Calculated properties

With PBE, we obtain for ordered Sn0.25Si0.75O2 [Fmm2] (at 4 GPa) an a-axis length of 5.442 angstrom, a b-axis lattice constant of 13.02 angstrom, a c of 13.30 angstrom, a D_calc of 2.331 g/cc, an average nearest-neighbor distance of 1.634 angstrom and a min. O–1NN distance of 1.595 angstrom. Calculations on InGa3Se2S2 [P3m1] (-3% uniaxial strain along [1-100]) with PBE+D3(BJ) yield an a-axis length of 3.674 angstrom, a c of 15.99 angstrom, a D_calc of 4.759 g/cc, an average nearest-neighbor distance of 2.436 angstrom, a min. In–1NN distance of 2.493 angstrom and a maximum first-shell In–neighbour separation r_max of 2.619 angstrom. Calculations on LiMn2O2F3 [Cmcm] with PBE+U yield an a-axis length of 3.789 angstrom, a b-axis lattice constant of 9.810 angstrom and a c of 10.58 angstrom. With PBE, we obtain for LaNiLi [P-62m] an a-axis length of 7.287 angstrom, a c of 4.066 angstrom, a D_calc of 5.450 g/cc, an average nearest-neighbor distance of 2.806 angstrom, a min. La–1NN distance of 2.995 angstrom and a maximum first-shell La–neighbour separation r_max of 3.326 angstrom. Calculations on ordered Sn0.5Si0.125Ge0.375 [Cm] (-1.5% biaxial strain in the (001) plane) with PBEsol yield an a-axis length of 15.70 angstrom, a b-axis lattice constant of 4.213 angstrom, a c of 7.458 angstrom, a D_calc of 5.431 g/cc, an average nearest-neighbor distance of 2.539 angstrom and a min. Si–1NN distance of 2.445 angstrom. With r2SCAN, we obtain for In6PAs5 [Pm] an a-axis length of 7.437 angstrom, a b-axis lattice constant of 4.298 angstrom, a c of 10.52 angstrom, a D_calc of 5.405 g/cc, an average nearest-neighbor distance of 2.616 angstrom and a lattice angle β of the conventional cell of 90.05 °. Calculations on CuGaCr4S8 [F-43m] with PBE yield an a-axis length of 9.976 angstrom, a D_calc of 3.999 g/cc and an average nearest-neighbor distance of 2.334 angstrom. In the lab, it shows a = 9.92 Å (A-site-ordered spinel (breathing pyrochlore), 300 K, synchrotron powder XRD). With PBE+U, we obtain for Li2CrNiO4 [Imma] an a-axis length of 5.853 angstrom, a b-axis lattice constant of 5.860 angstrom and a c of 8.343 angstrom. With PBEsol, we obtain for Ca4PSbO [I4mm] (-0.8% biaxial strain in the (001) plane) an a-axis length of 4.490 angstrom, a c of 15.94 angstrom, a D_calc of 3.399 g/cc, an average nearest-neighbor distance of 2.560 angstrom, a min. P–1NN distance of 2.865 angstrom and a maximum first-shell P–neighbour separation r_max of 3.214 angstrom. Calculations on Mn2Co2N [P4/mmm] (-1% biaxial strain in the (110) plane) with PBEsol yield an a-axis length of 3.710 angstrom, a c of 3.621 angstrom, a D_calc of 8.053 g/cc, an average nearest-neighbor distance of 1.985 angstrom, a min. Co–1NN distance of 1.811 angstrom and a maximum first-shell Co–neighbour separation r_max of 2.647 angstrom. Calculations on ordered In0.5Sc0.5N [P4/mmm] with PBEsol yield an a-axis length of 3.220 angstrom, a c of 4.607 angstrom, a D_calc of 6.529 g/cc and an average nearest-neighbor distance of 2.277 angstrom. With PBE+D3(BJ), we obtain for epsilon-indium monoselenide [P-6m2] (-3% biaxial strain in the (0001) plane) an a-axis length of 3.904 angstrom, a c of 16.91 angstrom, a D_calc of 5.766 g/cc, an average nearest-neighbor distance of 2.629 angstrom, a min. Se–1NN distance of 2.629 angstrom and a maximum first-shell Se–neighbour separation r_max of 2.629 angstrom. Experimentally, unstrained InSe (P-6m2) has a = 4.005, c = 16.64 Å (X-ray diffraction). Experimentally, unstrained InSe (phase not stated) has a density of 5.55 g/cm³. Calculations on ordered Hf1.5Zr0.5N [Amm2] (+2.4% uniaxial strain along [001]) with PBEsol yield an a-axis length of 3.218 angstrom, a b-axis lattice constant of 7.437 angstrom, a c of 7.725 angstrom, a D_calc of 11.76 g/cc, an average nearest-neighbor distance of 2.222 angstrom and a min. Hf–1NN distance of 2.205 angstrom. With PBE, we obtain for ordered Sn0.5Ge0.25Si0.25 [Pmm2] (-1% uniaxial strain along [001]) an a-axis length of 4.299 angstrom, a b-axis lattice constant of 4.358 angstrom, a c of 6.129 angstrom, a D_calc of 4.890 g/cc, an average nearest-neighbor distance of 2.584 angstrom and a min. Ge–1NN distance of 2.515 angstrom. Calculations on GeSn2 [P-3m1] (at 1.5 GPa) with PBE yield an a-axis length of 4.441 angstrom, a c of 10.92 angstrom, a D_calc of 5.521 g/cc, an average nearest-neighbor distance of 2.669 angstrom, a min. Ge–1NN distance of 2.655 angstrom and a maximum first-shell Ge–neighbour separation r_max of 2.698 angstrom. Calculations on defect chalcopyrite zinc indium telluride with PBEsol yield an a-axis length of 6.102 angstrom, a c of 12.31 angstrom, a D_calc of 5.838 g/cc, an average nearest-neighbor distance of 2.694 angstrom, a min. Zn–1NN distance of 2.648 angstrom and a maximum first-shell Zn–neighbour separation r_max of 2.648 angstrom. As measured, it has a = 6.122, c = 12.24 Å (defect chalcopyrite, 298 K) and a density of 5.82 g/cm³ (thiogallate). With PBEsol, we obtain for a sheet of TaSnSe4 an a-axis length of 3.589 angstrom, a b-axis lattice constant of 12.93 angstrom, an average nearest-neighbor distance of 2.623 angstrom and a thickness between the outermost atoms of 3.451 angstrom. Calculations on PbMgSe2 [R-3m] (at 1 GPa) with r2SCAN yield an a-axis length of 4.072 angstrom, a c of 20.46 angstrom, a D_calc of 6.601 g/cc, an average nearest-neighbor distance of 2.841 angstrom and a mean bond length between the Mg site and its 6 nearest neighbours of 2.770 angstrom. Calculations on Hf2Ti2VN5 [C2/m] (+1% biaxial strain in the (001) plane) with r2SCAN yield an a-axis length of 10.31 angstrom, a b-axis lattice constant of 3.106 angstrom, a c of 7.488 angstrom, a D_calc of 9.122 g/cc, an average nearest-neighbor distance of 2.091 angstrom and a min. Hf–1NN distance of 2.115 angstrom. Calculations on SrAl2HfO6 [R32] (at 8 GPa) with r2SCAN yield an a-axis length of 5.194 angstrom, a c of 12.56 angstrom, a D_calc of 7.066 g/cc, an average nearest-neighbor distance of 1.931 angstrom, a min. Al–1NN distance of 1.831 angstrom and a maximum first-shell Al–neighbour separation r_max of 1.927 angstrom. Calculations on zinc metasilicate [C2/m] with PBEsol yield an a-axis length of 12.19 angstrom, a b-axis lattice constant of 2.818 angstrom, a c of 5.723 angstrom, a D_calc of 4.958 g/cc, an average nearest-neighbor distance of 1.764 angstrom and a lattice angle β of the conventional cell of 105.4 °. In the lab, ZnSiO3 (ilmenite, R-3) shows a density of 5.253 g/cm³ (X-ray density, powder X-ray diffraction). Calculations on LaCr6Sn5 [R-3m] with PBE yield an a-axis length of 5.538 angstrom and a c of 49.21 angstrom. Calculations on alpha-germanium nitride (-2.25% uniaxial strain along [1-100]) with PBEsol yield an a-axis length of 8.102 angstrom, a c of 5.976 angstrom, a D_calc of 5.278 g/cc, an average nearest-neighbor distance of 1.828 angstrom, a min. N–1NN distance of 1.820 angstrom and a maximum first-shell N–neighbour separation r_max of 1.851 angstrom. As measured, unstrained Ge3N4 (α, P31c) has a = 8.202, c = 5.941 Å and a density of 5.25 g/cm³. Calculations on sodium germanate [Cmc2_1] with PBEsol yield an a-axis length of 10.89 angstrom, a b-axis lattice constant of 6.268 angstrom, a c of 4.917 angstrom, a D_calc of 3.297 g/cc, an average nearest-neighbor distance of 1.934 angstrom and a min. O–1NN distance of 1.729 angstrom. When it is measured, a = 10.85, b = 6.21, c = 4.91 Å (diffraction, on the paper's own axes) and the density is 3.31 g/cm³ (orthorhombic).